DFT results

Q: What does GW (G₀W₀@PBEsol) give for 1T-hafnium disulfide?
A: The theoretical minimum direct band gap is 2.756 eV.

Task: estimate the HSE06+D3 result for monoclinic C<sub>30</sub>H<sub>18</sub> [No. 14] (at 4 gigapascals).
Answer: theoretical minimum direct band gap 2.995 eV and m<sub>h</sub>* (harmonic average over directions) 0.865 m0

Q: What does GW (G₀W₀@HSE06) give for La4Ti3O12 [R-3] (+0.8% biaxial strain in the (0001) plane)?
A: The theoretical minimum direct band gap is 4.930 eV.
In the lab, La4Ti3O12 (R-3) shows an optical gap of 3.9 eV (at an unstated temperature, from a diffuse-reflectance Tauc plot, on a powder).

Task: estimate the LC-ωPBE result for monoclinic SiSe<sub>2</sub> (silicon diselenide) [No. 5].
Answer: theoretical minimum direct band gap 8.192 eV

Q: What does r2SCAN give for HfSnO4 [P-4m2] (at 9 GPa)?
A: The theoretical minimum direct band gap is 3.012 eV.

Q: What does HSE06+D3(BJ) give for trigonal H<sub>2</sub>Cd<sub>2</sub>O<sub>3</sub> [No. 164]?
A: The theoretical minimum direct band gap is 2.112 eV.

Task: estimate the r²SCAN+rVV10 result for PdS6Br2 [P-1].
Answer: theoretical minimum direct band gap 1.202 eV

Task: estimate the PBEsol result for trigonal ordered Mg<sub>0.25</sub>Cd<sub>0.25</sub>Hg<sub>0.5</sub>S [No. 156].
Answer: theoretical minimum direct band gap 0.174 eV

Q: What does HSE06+D3 give for monoclinic C<sub>6</sub>FI<sub>2</sub>N<sub>3</sub>O<sub>6</sub> [No. 5]?
A: The theoretical minimum direct band gap is 3.226 eV.

Q: What does vdW-DF give for trigonal Pb<sub>5</sub>HgS<sub>3</sub>Te<sub>3</sub> [No. 156]?
A: The theoretical minimum direct band gap is 1.001 eV.

Task: estimate the HSE06 result for rhombohedral ordered In<sub>0.2</sub>Ga<sub>0.8</sub>As<sub>0.6</sub>P<sub>0.4</sub> [No. 160].
Answer: theoretical minimum direct band gap 1.043 eV

Q: What does AK13 give for trigonal ordered In<sub>0.5</sub>Al<sub>0.5</sub>P [No. 156]?
A: The theoretical minimum direct band gap is 2.588 eV.
Experiment gives In0.5Al0.5P (zincblende random alloy, F-43m) a smallest direct gap of 2.6 eV (film, low-temperature optical absorption).